Computed values

When ZrSi$_{2}$Ge$_{3}$ (space group P3m1, #156) is calculated with PBEsol, the formation energy is 0.21 eV per atom.

When ZrNbSn (space group I4/mmm) is calculated with r2SCAN, the volume is 21.3 Å³ per atom.

When C15 TaV2 (space group Fd-3m) (-1% uniaxial strain along [110]) is calculated with r2SCAN, the density of states within about 0.2 eV of the Fermi level is 1.539 states/eV per atom, the energy relative to the unstrained cell is 0.178 meV/atom and the uniaxial stress, positive in tension is -0.761 GPa.

We ran r2SCAN+D3(BJ) on CuSiO$_{3}$ (space group Pmma, #51) ((001) plane strained biaxially by -0.5%) (remark: not the ground state) and found that its longest distance from O to its first shell of neighbours is 1.658 Å and its strain normal to the (001) plane is 0.639 %.

When NaZnCdGaO$_{4}$ (space group I$\bar{4}$, #82) is calculated with WC (remark: doubtful: it relaxed to a cell whose proportions differ from the given one's by over 8%), the longitudinal speed of sound in a polycrystal is 4.794 km/s, the transverse speed of sound in a polycrystal is 2.257 km/s and the elastic Debye temperature is 319.6 K.

When Ga2AlP2Sb (space group P3m1) is calculated with HSEsol, the computed smallest direct gap is 0.469 eV.

When Sr$_{3}$Sn$_{2}$O$_{7}$ (space group Cmmm, #65) is calculated with r2SCAN+rVV10, the hole mass (harmonic mean over directions) is 1.049 m_e.

When MgSc$_{3}$Pt$_{2}$ (space group P4/mmm, #123) is calculated with HISS, the bulk modulus is 95 GPa.

When double perovskite Sr$_{2}$AlTaO$_{6}$ (space group Fm$\bar{3}$m, #225) (uniaxial [001] strain of +1.2%) is calculated with HSE06, the volume is 11.8 Å³ per atom.

We ran HSE06 on MgMn$_{2}$Hg$_{2}$Te$_{5}$ (space group Imm2, #44) (fixed MgCd$_{2}$Hg$_{2}$Te$_{5}$ cell) and found that its mean distance to the nearest neighbour is 2.819 Å and its mean distance from the Mn site to its 4 nearest neighbours is 2.801 Å.

When γ-Ge3N4 (space group Fd-3m) (+2% uniaxial strain along [001], other dimensions held) is calculated with PET-OMAD-S (machine-learned potential) (remark: without LO-TO splitting), the highest zone-center phonon is 794 cm⁻¹. Experimentally, unstrained Ge3N4 (Fd-3m) has a highest zone-centre phonon of 856 cm⁻¹ (powder, Raman spectroscopy).

When PbSi$_{5}$C$_{6}$ (space group Pmm2, #25) is calculated with r2SCAN, the formation energy is 0.02 eV per atom.

We ran r2SCAN on SnN (space group P$\bar{6}$2m, #189) and found that its density is 7.703 g/cm³, its mean distance to the nearest neighbour is 2.300 Å, its lattice constant a is 5.713 Å, its lattice constant c is 3.037 Å and its mean distance from the Sn site to its first shell of neighbours is 2.308 Å.

When VSn2S3Se3 (space group R3) is calculated with HSE06+D3(BJ), the formation energy is -0.56 eV per atom.

We ran HSEsol on HfRu4Zn2Ge (space group P4/mmm) and found that its volume is 13.8 Å³ per atom.

When delafossite PdCoO$_{2}$ (space group R$\bar{3}$m, #166) ((10$\bar{1}$0) plane strained biaxially by -0.8%) is calculated with r2SCAN, the lattice constant a is 2.834 Å, the lattice constant c is 17.61 Å, the density is 8.084 g/cm³, the mean distance to the nearest neighbour is 1.910 Å, the shortest distance from O to its first shell of neighbours is 1.885 Å and the longest distance from O to its first shell of neighbours is 1.985 Å. Experiment gives unstrained PdCoO2 (delafossite 3R, R-3m) a = 2.831, c = 17.746 Å (hexagonal setting, powder X-ray diffraction).

When InGa3N4 (space group I-42m) is calculated with r2SCAN, the volume is 12.3 Å³ per atom.

When Cu2VS4 (space group P-42m) is calculated with r2SCAN (remark: doubtful: it includes the strain energy of another functional's geometry), the formation energy is -0.63 eV per atom.

We ran vdW-DF-cx on Ru2Pt (space group P63/mmc) and found that its volume is 14.0 Å³ per atom.

We ran vdW-DF on Ti$_{2}$CN$_{4}$ (space group P$\bar{3}$m1, #164) and found that its volume is 11.0 Å³ per atom.

When TiZrSeTe$_{3}$ (space group P3m1, #156) (fixed TiMoSeTe$_{3}$ cell) is calculated with r2SCAN+rVV10, the lowest optical phonon at the zone centre (negative if imaginary) is 22.32 cm⁻¹.

We ran OFR2 on SrNi$_{2}$As$_{2}$ (space group I4/mmm, #139) ((100) plane strained biaxially by +3%) and found that its volume is 18.4 Å³ per atom.

When LuAuOS (space group Cmme) (on the lattice of LaAuOS) is calculated with HSE06, the computed smallest direct gap is 1.176 eV.

When RbLiTeO$_{4}$ (space group I$\bar{4}$, #82) is calculated with r2SCAN+D3(BJ)-ATM (remark: without LO-TO splitting), the highest zone-center phonon is 806 cm⁻¹.

We ran PBEsol+SOC on TiFeNiAl (space group F$\bar{4}$3m, #216) (under biaxial strain of +4.5% in the (001) plane, other dimensions fixed) and found that its magnetic moment is 0.20 μB per atom.

When Ga$_{2}$AlP$_{2}$As (space group Imm2, #44) ((010) plane strained biaxially by +2%) is calculated with r2SCAN, the longest distance from As to its first shell of neighbours is 2.465 Å and the strain normal to the (010) plane is -0.969 %.

When Sn$_{4}$O$_{2}$F$_{2}$IBr (space group Cmm2, #35) is calculated with r2SCAN, the mean electronic relative permittivity is 5.467 and the long-wavelength refractive index (mean over directions) is 2.338.

When Ca$_{2}$TiGeO$_{6}$ (space group Fm$\bar{3}$m, #225) is calculated with LDA, the hole mass (harmonic mean over directions) is 1.040 m_e, the shear modulus (Hill average) is 122.3 GPa, the Young's modulus (Hill average) is 308.0 GPa, the elastic constant C11 is 392.7 GPa and the elastic constant C12 is 123.4 GPa.

We ran PBEsol on In3RhGa2 (space group Immm) (on the lattice of Mg3RhGa2) and found that its density of states within about 0.2 eV of the Fermi level is 0.438 states/eV per atom.

When Mg$_{3}$HgO$_{4}$ (space group P3m1, #156) is calculated with r2SCAN, the electron effective mass is 0.32 electron masses.

When TaNb$_{3}$VN$_{5}$ (space group P3m1, #156) is calculated with TM, the formation energy is -1.25 eV per atom.

When BaCaPdO4 (space group P2/m) is calculated with B3LYP+SOC, the energy of mixing from Ba2PdO4 and Ca2PdO4 in the Cmmm structure is -3.811 meV/atom.